DFT results

GLLB-SC run on YRbS2 in P6_3/mmc, +2.25% biaxial strain in the (10-10) plane, other dimensions held finished: computed smallest direct gap = 5.297 eV
HSE06+D3 run on NbSe2I2 in C2/m finished: computed smallest direct gap = 1.921 eV
HSE06 run on ScLiSe2 in R-3m finished: computed smallest direct gap = 3.023 eV
evGW@r2SCAN run on SO3 in P21/c, +3% biaxial strain in the (010) plane finished: computed smallest direct gap = 10.51 eV
DD-RSH-CAM run on InAsS4 in I-4 finished: computed smallest direct gap = 3.983 eV
evGW@r2SCAN run on Ga4GeAs2Se in I-42m finished: computed smallest direct gap = 1.575 eV
HSE06 run on Na2KP in Fm-3m finished: computed smallest direct gap = 1.681 eV, hole mass (harmonic mean over directions) = 0.385 m_e
r²SCAN run on CaB2SiO6 in R-3 finished: computed smallest direct gap = 6.854 eV
HSE06 run on Zn3Hg3Se5Te in P3m1 finished: computed smallest direct gap = 0.597 eV, hole mass (harmonic mean over directions) = 0.196 m_e
GFN1-xTB (tight binding) run on ordered Ge0.125Si0.875 in P-43m, +2.4% uniaxial strain along [111] finished: computed smallest direct gap = 0.192 eV
HSE06 run on HfPbK2Te4 in P2/m, at 1.5 GPa finished: computed smallest direct gap = 0.906 eV
r2SCAN+D3(BJ) run on ordered K0.5Na0.5ZnAs in P-3m1, on the lattice of KNaZn2P2 finished: computed smallest direct gap = 1.200 eV
HISS run on InAl3P3As in Pmm2, +1.5% biaxial strain in the (001) plane finished: computed smallest direct gap = 2.486 eV
HSE06 run on CdBeSe2 in P-4m2, +1% biaxial strain in the (001) plane finished: computed smallest direct gap = 2.509 eV
evGW@r2SCAN run on Ga2O3 in R-3, on the lattice of Al2O3 finished: computed smallest direct gap = 7.359 eV [expt.: unstrained Ga2O3 (β, monoclinic, C2/m): smallest direct gap = 4.76 eV]
r2SCAN+D3(BJ)-ATM run on Ca3AlGa2Si2NbO14 in C2, +1% uniaxial strain along [100] finished: computed smallest direct gap = 4.379 eV
HSE06+D3 run on TlLiO in R-3m finished: computed smallest direct gap = 2.457 eV
PBEsol run on MgKSb in P6_3/mmc finished: computed smallest direct gap = 1.070 eV
PBEsol+D3(BJ) run on BrF5 in Cmc21 finished: computed smallest direct gap = 2.649 eV
DD-RSH-CAM run on tetragonal perovskite HfSrO3, +2% biaxial strain in the (001) plane finished: computed smallest direct gap = 6.933 eV [expt.: HfSrO3 (Pnma): band gap = 6.1 eV (film, spectroscopic ellipsometry)]
WC run on Be2SnSiP4 in I-4 finished: computed smallest direct gap = 1.202 eV
HSE06 run on ordered Cd0.5Zn0.5Se in Pmc2_1 finished: computed smallest direct gap = 1.883 eV [expt.: Cd0.5Zn0.5Se (alloy, F-43m): band gap = 2.1 eV (experimental value quoted from Adachi's 2009 compilation)]
HSE06+D3(BJ) run on CuAlCOCl4 in P-1, -1% uniaxial strain along [100] (remark: doubtful: the cell may not be fully relaxed) finished: computed smallest direct gap = 5.558 eV
TPSSh run on ordered Mg0.5Cd0.5S0.75Se0.25 in R3m finished: computed smallest direct gap = 2.129 eV
r2SCAN+rVV10 run on HfSn2S4Se2 in P-3m1 finished: computed smallest direct gap = 1.558 eV
r2SCANh run on wurtzite Si0.5Ge0.5 in P6_3mc, at 2 GPa finished: computed smallest direct gap = 1.348 eV
HSE06 run on Ag2SiSe3 in P2_1/c, -3.6% uniaxial strain along [010], other dimensions held finished: computed smallest direct gap = 1.943 eV, energy relative to the unstrained cell = 5.772 meV/atom, uniaxial stress, positive in tension = -2.193 GPa
WC run on Al2GaBP4 in R3m finished: computed smallest direct gap = 1.041 eV
DD-r2SCANH run on zinc-blende BeS in F-43m finished: computed smallest direct gap = 7.625 eV
HSE06 run on Hf2Sc2O7 in Fd-3m finished: computed smallest direct gap = 3.675 eV
r²SCAN run on AuKRbAs in Ama2 finished: computed smallest direct gap = 1.287 eV
vdW-DF3-opt1 run on InBa2O3F in P4/nmm finished: computed smallest direct gap = 2.846 eV